First-principles data

1. Ni4CuBe8 (R-3m): r²SCAN shear modulus 76 GPa, Young's modulus 199 GPa
2. AuO (P2_1/c), gap: HSE06, wavelength: 193, period: 100, width: 30, height: 150: an index that was given by hand (remark: with an index that was given by hand) wire-grid extinction ratio at 193 nm 59.5 dB, wire-grid transmittance at 193 nm 28 %, film's refractive index n at 193 nm 2.21, film's extinction coefficient k at 193 nm 1.18
3. V2O5 (P4/nmm): HSE06 calculated least direct gap 2.58 eV, density 3.08 g/cm³, energy above competing phases 33 meV/atom; vs measured: V2O5 (Pmmn): smallest direct gap 2.3 eV (powder, diffuse reflectance), density 3.357 g/cm³
4. V11ReSi4 (P-4m2): r²SCAN calculated band gap 0.00 eV
5. NaCl-type MgTe: HSEsol volume 25.6 Å³/atom; vs measured: MgTe (P63mc): volume 32.42 Å³/atom (diffraction)
6. HgTe6 (C2), temperature: 300, bands: hse06, carriers: electrons, doping: 19: perturbation theory (r2SCAN) electronic permittivity, as AMSET was given it 25.4
7. YTiO3 (P-1): r2SCAN+U density 4.86 g/cm³, energy above competing phases 102 meV/atom
8. CsTlZrTe3 (P2_1/c): r²SCAN energy of formation -1.02 eV/atom
9. MgAl2SiP4 (I-4): r2SCAN+rVV10 volume 20.6 Å³/atom
10. LiCaZn12 (Fm-3c), spin-orbit: if heavy: r²SCAN resistivity at 300 K of a square wire 8 nm wide in r2SCAN, with any correction for spin-orbit coupling 62.1 μΩ cm
11. NiGe (P4/nmm): r²SCAN energy of formation -0.14 eV/atom
12. NaBiFeNbO6 (R3): HSE06, on the structure from r2SCAN+U, of the electrons alone, at long wavelengths refractive index 2.261, birefringence 0.068
13. KAu2Zn2 (I4/mmm): r²SCAN volume 21.9 Å³/atom
14. Y2GeI2 (R-3m), temperature: 900, bands: hse06, carriers: electrons, doping: 19: r2SCAN's bands fitted to HSE06's (with spin-orbit coupling) band gap of the bands used, in HSE06 with spin-orbit coupling 0.47 eV
15. Be2Al3BS8 (P-4): HSE06 volume 18.0 Å³/atom
16. Sr8Zr3TiGe4O24 (Pm-3m), (210) surface: r²SCAN surface energy 1.48 J/m2
17. RbNiO2 (Pbca): r2SCAN+U volume 16.0 Å³/atom
18. Mg3CdPo4 (Pmn2_1): r2SCAN+rVV10 density 5.77 g/cm³, energy above competing phases 5 meV/atom, cohesive energy 2.69 eV/atom
19. InGeF6 (R-3): r2SCAN+rVV10, from the Fermi surface mean plasma frequency 0.83 eV
20. Hg2Se3S (P2_1): r2SCAN+rVV10 energy of formation -0.08 eV/atom
21. AgAuSe2 (C2/m): r2SCAN+rVV10 volume 21.5 Å³/atom
22. PNS (P2_12_12_1): r2SCAN+D4 volume 16.6 Å³/atom
23. CuAu-ordered CuAlSe2, temperature: 300, grain: 20: r2SCAN+rVV10 lattice thermal conductivity in its best direction at 300 K by the Boltzmann equation in r2SCAN 9.15 W/(m K), mean lattice thermal conductivity with one isotope of each element at 300 K by the Boltzmann equation in r2SCAN 8.53 W/(m K), share of the heat-carrying phonons' scattering that is by four-phonon collisions at 300 K by the Boltzmann equation in r2SCAN 19.0 %, free path beyond which half of the heat is carried at 300 K by the Boltzmann equation in r2SCAN 85.5 nm, lattice thermal conductivity along a at 300 K by the Boltzmann equation in r2SCAN 9.15 W/(m K), lattice thermal conductivity along b at 300 K by the Boltzmann equation in r2SCAN 9.15 W/(m K)
24. TiNb2S9 (P2_1/m): r²SCAN width of the hyperbolic range of photon energy 1.12 eV, chroma C* 6, lightness L* 65, redness a* 3, yellowness b* 5, least plasma energy over polarisations 0.92 eV